Calculated properties

PBE run on Ta5B2P in I4/mcm, No. 140 finished: density = 14.39 g/cm³, energy above competing phases = -37 meV/atom, cohesive energy = 7.84 eV/atom, states at Fermi level = 0.19 per eV per atom
r2SCAN run on SrCu2O4 in Fmmm, No. 69, spin polarization neglected finished: formation energy = -1.44 eV/atom
r2SCAN+U run on orthorhombic CaVO3 in Pnma, No. 62 finished: largest altermagnetic splitting = 0.04 eV, mean altermagnetic splitting = 0.006 eV, lead of the best altermagnetic order over the best other = 10.1 meV per magnetic atom
PBE run on PrPt3Si in P4mm, No. 99 finished: shear modulus = 61.6 GPa, Young's modulus = 163 GPa
r2SCAN run on TmAgH in P4/mmm finished: volume = 15.3 Å³/atom
r2SCAN run on Li2SrRh3 in P6/mmm, No. 191 finished: largest atomic moment = 0.77 μB, magnetisation = 0.00 T, size of the spin polarisation at Fermi level = 0.0 %, lead of parallel spins over the best other order = -8 meV per magnetic atom
PBE run on RbVN2 in I-42d, No. 122 finished: net magnetic moment = 0.00 μB/atom
r2SCAN run on RbTl2TaS4 in I-42m, No. 121 finished: density = 5.52 g/cm³, energy above competing phases = 9 meV/atom, cohesive energy = 4.12 eV/atom
r2SCAN run on Cr2SiB2 in P6_3/mmc, No. 194 finished: density = 5.24 g/cm³, energy above competing phases = 232 meV/atom, cohesive energy = 4.93 eV/atom, states at Fermi level = 0.27 per eV per atom
r2SCAN run on RbGdF4 in P4/mmm, No. 123 (remark: the magnetic order is undecided) finished: net magnetic moment = 1.17 μB/atom
r2SCAN+U run on Ni3Ti2O8 in C2/m, No. 12 finished: density = 4.64 g/cm³, energy above competing phases = 157 meV/atom
an optimally tuned hybrid (PBE-based, with a spin-orbit correction) run on cubic caesium lead iodide finished: computed excess of the least direct gap over the band gap, by the optimally tuned hybrid = 0.00 eV
r2SCAN+U run on Ba2FeTeO6 in I4/mmm, No. 139 finished: largest atomic moment = 3.40 μB, magnetisation = 0.00 T, lead of parallel spins over the best other order = -26 meV per magnetic atom
PBE run on W2FeCoP2 in Pmc2_1, No. 26 finished: volume = 12.2 Å³/atom
PBE run on Y2Rh3Sn5 in Cmc2_1, No. 36 finished: density = 8.37 g/cm³, energy above competing phases = -19 meV/atom, cohesive energy = 4.85 eV/atom, states at Fermi level = 0.45 per eV per atom
r2SCAN run on Fr2Cu3O4 in R-3m, No. 166 (remark: the magnetic order is undecided) finished: largest atomic moment = 0.57 μB, magnetisation = 0.20 T, lead of parallel spins over the best other order = 0.0 meV per magnetic atom
r2SCAN run on La4Mn2Si2H7 in P4mm, No. 99 finished: volume = 15.2 Å³/atom
HSE06 run on Na2C2O4 (disodium oxalate) in P-1, No. 2 finished: static dielectric constant = 5.0
r2SCAN+U run on beta-chromic phosphate finished: density = 3.93 g/cm³
r2SCAN run on U2Pt2Sn in P4/mbm, no spin finished: volume = 21.3 Å³/atom
r2SCAN+rVV10 run on Ba(OH)I (barium hydroxide iodide) in Pnma, No. 62 finished: density = 4.75 g/cm³, energy above competing phases = -66 meV/atom, cohesive energy = 4.31 eV/atom
HSE06 run on K3Ac2Ta3O12 in R3, No. 146 finished: volume = 14.9 Å³/atom
r2SCAN run on titanite-type CaSi2O5 in C2/c finished: formation energy = -3.12 eV/atom; vs experiment: CaSi2O5 (P-1): formation enthalpy -2483 kJ/mol (by high-temperature oxide melt calorimetry)
r2SCAN run on TiH2 (titanium dihydride) in P6_3/mmc, No. 194 finished: formation energy = -0.49 eV/atom; vs experiment: TiH2 (phase not stated): formation enthalpy -144.35 kJ/mol (298 K, extrapolated from earlier experimental results)